First-principles data

crystal; space group; case; theory; remark; highest phonon wavenumber at q = 0 (without LO–TO splitting) [cm⁻¹]; expt.
Sn2LiI5; C2; uniaxial strain ε = -1% along [100]; GGA-PBEsol; without LO-TO splitting; 228; -
Ga3La4Si5; Cm; in the Sc4Ga3Si5 lattice; GGA-PBEsol; without LO-TO splitting; 449; -
BaPt4Cd; F-43m; -2% biaxial strain in the (001) plane; PET-MAD-S 1.6 (machine-learned potential); without LO-TO splitting; 208; -
CdPb3S4; R-3m; -; GGA-PBEsol; without LO-TO splitting; 242; -
Si; Ia-3; -; optPBE-vdW; without LO-TO splitting; 435; Si (diamond cubic, Fd-3m): highest zone-centre phonon 520 cm⁻¹ (single crystal, micro-Raman)
gamma titanium monoaluminide; -; -; BEEF-vdW; without LO-TO splitting; 311; -
barium indium tantalate (Ba2InTaO6); Fm-3m; -; r²SCAN; without LO-TO splitting; 817; -
GaRuSc2; P4/mmm; P = 1.5 GPa; HSE; without LO-TO splitting; 326; -
CuIr2Y2; Immm; uniaxial strain ε = -3% along [010]; HSE; without LO-TO splitting; 206; -
GaRhRuTa; F-43m; in the ZrRuRhGa lattice; HISS; without LO-TO splitting; 176; -
GaSrN; P4/nmm; -; MACE-MPA-0 (machine-learned potential); without LO-TO splitting; 617; -
Sn3CSi2; Imm2; -; GGA-PBEsol; without LO-TO splitting; 883; -
ZnCaSe2; R-3m; -; HSE; without LO-TO splitting; 225; -
AlIn3P3As; Amm2; biaxial ε∥ = +2.4%, (010) plane; r²SCAN+D3(BJ)-ATM; without LO-TO splitting; 395; -
ZnBaOTe; P3m1; -; LDA; without LO-TO splitting; 521; -
AgYSi; P-6m2; -; GGA-PBEsol; without LO-TO splitting; 309; -
HgCd3Se2Te2; P3m1; -; Stillinger-Weber (force field); without LO-TO splitting; 246; -
wolframite-type MgWO4; P2/c; -1% biaxial strain in the (001) plane; PET-OMAD-S (machine-learned potential); without LO-TO splitting; 906; "unstrained MgWO4 (wolframite, P2/c): highest zone-centre phonon 916.8 cm⁻¹ (298 K, highest Raman-active mode, Ag; infrared modes not listed, Raman spectroscopy)"
CsCl-type LiPd; -; -; HSE12s+SOC; without LO-TO splitting; 354; -
zirconium(IV) telluride (ZrTe2); P6_3mc; in the TiTe2 lattice; rVV10; without LO-TO splitting; 230; -
GaCuLaMg; F-43m; -; PET-MAD-S 1.6 (machine-learned potential); without LO-TO splitting; 188; -
Zn2Cd2MgSe5; Imm2; -; MACE-MPA-0+D3(BJ) (machine-learned potential); without LO-TO splitting; 311; -
SnCGeSi5; Pmm2; -; GGA-PBEsol; without LO-TO splitting; 667; -
Sr4SeS2Te; Pmmm; on the lattice of Ba4SeS2Te; r²SCAN; without LO-TO splitting; 183; -
ZnHg4S4Te; Imm2; in the Cd4ZnS4Te lattice; r²SCAN; without LO-TO splitting; 277; -
MnIrCo4; F-43m; -; GGA-PBEsol; without LO-TO splitting; 408; -
CdAsP; C2; -; PET-MAD-S 1.6 (machine-learned potential); without LO-TO splitting; 415; -
NiPt7; Fm-3m; -; r²SCAN; without LO-TO splitting; 205; -
HfSc2CaO6; R-3; -; MACE-MPA-0 (machine-learned potential); without LO-TO splitting; 608; -
AgMnO2; C2/m; +2% biaxial strain in the (100) plane; PET-OMat-S (machine-learned potential); "not the ground state; without LO-TO splitting"; 568; -
F; R-3m; at 4 GPa; vdW-DF-cx; without LO-TO splitting; 944; -
PbBrI; R-3m; +2% (0001) biaxial strain, out-of-plane dimension fixed; r²SCAN+D3(BJ); without LO-TO splitting; 127; -